Simulation summary

At the LDA level, ScB3N4 in Imm2 shows a mean atomic volume of 9.9 Å3/atom.

At the PBE level, TaSi (tantalum silicide) in Cmmm shows a mean atomic volume of 15.7 Å3/atom.

At the PBE level, antiperovskite Na$_3$OBr shows a mean atomic volume of 19.6 Å3/atom.

At the PET-OMAD-S (machine-learned potential) level, Ga$_2$Al$_2$GeO$_8$ in C2/m (pressure: 3 GPa) shows a mean atomic volume of 10.1 Å3/atom.

At the PBE level, CdZnSeTe in R3m (biaxially strained by -1.2% in the (10-10) plane) shows a mean atomic volume of 29.6 Å3/atom.

According to PET-OMat-S (machine-learned potential), Sr$_2$VSnS$_6$ (strontium vanadium tin sulfide) in P-3m1 (pressure: 3 GPa) has a mean atomic volume of 22.1 Å3/atom.

At the PBE level, AuInSTe in R3m (at 3 GPa) shows a mean atomic volume of 27.5 Å3/atom.

At the PBE+D3(BJ) level, NbMoS3Se in P3m1 (at 1.5 GPa) shows a mean atomic volume of 18.0 Å3/atom.

According to GFN1-xTB (tight binding), ZrWS$_2$ (zirconium tungsten sulfide) in Pmm2 (remark: doubtful: it relaxed to a cell whose proportions differ from the given one's by over 8%) has a mean atomic volume of 18.3 Å3/atom.

According to PBE, La$_2$AgInSb$_4$ (lanthanum silver indium antimonide) in P-4m2 has a mean atomic volume of 28.1 Å3/atom.

At the PET-MAD-S 1.6 (machine-learned potential) level, TiNbN$_2$ (titanium niobium nitride) in P4/mmm (biaxially strained by +0.75% in the (001) plane) shows a mean atomic volume of 10.3 Å3/atom.

At the r2SCAN level, B20 CoGe in P213 shows a mean atomic volume of 12.0 Å3/atom.

According to rev-vdW-DF2, B$_2$NAs in P-6m2 has a mean atomic volume of 13.4 Å3/atom.

According to PET-OMat-S (machine-learned potential), rutile IrO$_2$ (-3% strain applied along the [001] axis) has a mean atomic volume of 10.9 Å3/atom. In experiments on unstrained IrO2 (P42/mnm), the volume is 10.68 Å³/atom (diffraction).

According to r2SCAN, perovskite KTaO$_3$ (-1.5% strain applied along the [111] axis) has a mean atomic volume of 12.6 Å3/atom. In experiments on unstrained KTaO3 (Pm-3m), the volume is 12.69 Å³/atom (298 K, diffraction).

According to PET-OMat-S (machine-learned potential), antifluorite Mg$_2$Pb (biaxially strained by +0.75% in the (001) plane) has a mean atomic volume of 27.8 Å3/atom. Experimentally, unstrained Mg2Pb (Fm-3m) has a volume of 26.62 Å³/atom (diffraction).

At the PBE+D3(BJ) level, Sb$_4$OSe$_4$Te in Cm shows a mean atomic volume of 26.4 Å3/atom.

At the vdW-DF-cx level, ScAuH2F2 in R3m, No. 160 shows a mean atomic volume of 13.3 Å3/atom.

According to PET-OMat-S (machine-learned potential), intermetallic Fe$_3$PtNi$_3$ in R3m (biaxially strained by -1.2% in the (0001) plane) has a mean atomic volume of 11.9 Å3/atom.

According to rigid-ion Morse (force field), ordered Ge$_{0.5}$Si$_{0.5}$O$_2$ in P6$_3$ (remark: doubtful) has a mean atomic volume of 18.9 Å3/atom.

At the PBE+D3(BJ) level, TaMoS4 in P-6m2 (+2% biaxial strain in the (0001) plane) shows a mean atomic volume of 18.7 Å3/atom.

According to PBEsol, ordered Si$_{0.5}$Ge$_{0.125}$Sn$_{0.375}$ in P2 has a mean atomic volume of 25.3 Å3/atom.

According to PBEsol, KCoF$_3$ (potassium cobalt fluoride) in P4/mmm has a mean atomic volume of 13.0 Å3/atom. In experiments on KCoF3 (Pm-3m), the volume is 13.49 Å³/atom (diffraction).

According to PBE, L10 CoPt (↑↓↑↓ spin stacking of (001) planes) has a mean atomic volume of 13.4 Å3/atom. Experimentally, CoPt (P4/mmm) has a volume of 13.34 Å³/atom (diffraction).

According to MACE-MPA-0 (machine-learned potential), thortveitite-type In$_2$Si$_2$O$_7$ has a mean atomic volume of 12.4 Å3/atom. In experiments on it, the volume is 11.89 Å³/atom (300 K, diffraction).

At the PBE level, ZrNb$_3$O$_8$ (zirconium niobium oxide) in Pmm2 shows a mean atomic volume of 19.1 Å3/atom.

At the r2SCAN level, Rb$_2$AgInF$_6$ (rubidium silver indium fluoride) in Fm-3m shows a mean atomic volume of 17.7 Å3/atom.

At the MACE-MPA-0 (machine-learned potential) level, ZnO in P42/mnm shows a mean atomic volume of 13.0 Å3/atom. Experimentally, ZnO (P63mc) has a volume of 11.90 Å³/atom (293 K, diffraction).

According to PBEsol, WVN$_2$ (tungsten vanadium nitride) in P3m1 has a mean atomic volume of 9.3 Å3/atom.

According to r2SCAN, Na$_2$TaNbO$_6$ (sodium tantalum niobium oxide) in C2 has a mean atomic volume of 13.4 Å3/atom.

At the PBE level, CdZnSeS in I2$_1$2$_1$2$_1$ shows a mean atomic volume of 24.6 Å3/atom.

At the PBEsol level, Cu$_2$ZnHfSe$_4$ (copper zinc hafnium selenide) in I-4 shows a mean atomic volume of 22.4 Å3/atom.